DFT results

monoclinic VCrO<sub>4</sub> (P2<sub>1</sub>, monoclinic) by r2SCAN+U -> Curie point 46 K, T<sub>MF</sub> 67 K, Curie-Weiss temperature θ<sub>CW</sub> 67 K, bandwidth of spin-wave excitations 20 meV, spin-wave stiffness 27 meV Å², exchange stiffness constant 0.55 pJ/m
rhombohedral Ba<sub>8</sub>NSe<sub>3</sub>S<sub>3</sub> (R-3m, rhombohedral) by r2SCAN+rVV10 -> mean atomic volume 35.4 A^3/atom
tetragonal LiSi (I4<sub>1</sub>/a, tetragonal) by r2SCAN meta-GGA -> 400–700 nm absorption cross section per volume of a sphere in water in the small-particle limit 9.4 μm²/μm³, 700–1350 nm absorption cross section per volume of a sphere in water in the small-particle limit 1.7 μm²/μm³
tetragonal PtCo<sub>2</sub>Ti<sub>2</sub> (P4/mbm, tetragonal) by r2SCAN meta-GGA -> ħω_p (intraband, unscreened) 2.90 eV, minimum Drude plasma frequency over polarization directions 2.51 eV, lowest volume plasmon energy E<sub>p</sub> 11.56 eV, total solar absorptance of an opaque surface 41 %, fraction of daylight transmitted by a 10-nm-thick film 17 %, energy width ΔE of the hyperbolic window 0.00 eV
hexagonal InScY (P6<sub>3</sub>/mmc, hexagonal) by r2SCAN meta-GGA -> reflectance dip wavelength 460 nm, reflectivity at the dip 42 %
cupromolybdite (Mo<sub>2</sub>Cu<sub>3</sub>O<sub>9</sub>) by r2SCAN+U -> largest on-site spin moment (sphere-integrated) 0.73 μ_B, avg. spin splitting (VBM − 1 eV to VBM) 0.004 eV, splitting between spin-up and spin-down bands averaged over the bottom 1 eV of empty states 0.002 eV, energy of the most stable non-altermagnetic spin configuration with respect to the most stable altermagnetic one -0.3 meV per magnetic atom [observed: ordered moment 0.74 μB (for Cu, the largest of the copper sites' moments, at 1.6 K, by neutron diffraction, on a powder)]
BaYNi2P2 (P-3m1) by r2SCAN meta-GGA -> number of 5p electrons per barium atom in filled states 6.0, centre of gravity of the occupied Ba 5p states with respect to the Fermi energy -13.66 eV, number of 4d electrons per yttrium atom in filled states 2.1, number of 3d electrons per nickel atom in filled states 9.0, centre of gravity of the occupied Ni 3d states with respect to the Fermi energy -1.74 eV, number of 3p electrons per phosphorus atom in filled states 4.2
orthorhombic GaBF<sub>4</sub> (Pnma, orthorhombic) by r2SCAN meta-GGA -> effective mass of holes in the a direction 3.3 m_0, hole effective mass along b 6.7 m_0, effective mass of holes in the c direction 34 m_0